V5Nb3 [P4/mmm]
functional: PET-OMAD-S (machine-learned potential)
C11: 216.3 GPa
C12: 131.0 GPa
C13: 121.3 GPa
C33: 217.5 GPa
C44: -1.12 GPa

Hg2MgTe3 [P-3m1]
functional: PET-OMat-S (machine-learned potential)
C11: 48.44 GPa
C12: 43.98 GPa
C13: 31.20 GPa
C33: 61.44 GPa
C44: -35.21 GPa

rhombohedral LaAlO3 [R-3c]
functional: PBEsol
remark: doubtful: two programs disagree under PBEsol
C11: 293.6 GPa
C12: 189.6 GPa
lab value: C11 = 337 GPa (Brillouin scattering and ultrasound), C12 = 151 GPa (Brillouin scattering and ultrasound)

Mn2PtPdNi2 [P4/mmm]
functional: HSE06
remark: doubtful: the result may have an error that comes from the set-up or the analysis
C11: 101.9 GPa
C12: -42.98 GPa
C13: 144.3 GPa
C33: 139.2 GPa